Simulation summary

WC run on Sr2HfSnO6 (I4/m) (remark: doubtful) finished: reciprocal of the direction-averaged inverse hole effective mass = 2.165 m₀
PET-OMat-S (machine-learned potential) run on Li5PCl2 (R-3m), at 6 GPa finished: volume = 15.2 Å³ per atom
r²SCAN run on ReTe2 (P63/mmc) (remark: doubtful: it includes the strain energy of another functional's geometry) finished: E_form = 0.16 eV/atom
r²SCAN run on MgCd2Zn3O6 (Cm), +3.6% biaxial strain in the (100) plane, other dimensions held finished: m_e* = 0.17 m₀
GGA-PBEsol run on rutile VO2 (P42/mnm), +0.75% biaxial strain in the (110) plane finished: lattice constant a = 4.551 Å, c = 2.828 Å, mass density = 4.704 g/cc, mean nearest-neighbour (NN) spacing = 1.914 Å, shortest V–neighbor distance in the first coordination shell = 1.909 Å, distance from V to its farthest first-shell neighbor = 1.938 Å [experiment: unstrained VO2 (rutile, P42/mnm): density = 4.67 g/cm³; unstrained VO2 (tetragonal VO2(R), P42/mnm): a = 4.554, c = 2.856 Å (above the 68 C transition)]
GGA-PBEsol run on O3-NaNiO2 (R-3m, rhombohedral), P = 5 GPa finished: magnetization M = 0.25 μ_B/atom
CHGNet 0.3.0 (machine-learned potential) run on rhombohedral BaTiO3 (R3m), at 3 GPa finished: volume = 13.1 Å³ per atom [experiment: BaTiO3 (R3m) at ambient pressure: volume = 12.83 Å³/atom (diffraction)]
rigid-ion Morse (force field) run on ordered Sr0.5Ca0.5TiO3 (I-42m, tetragonal), P = 4 GPa finished: volume = 11.4 Å³ per atom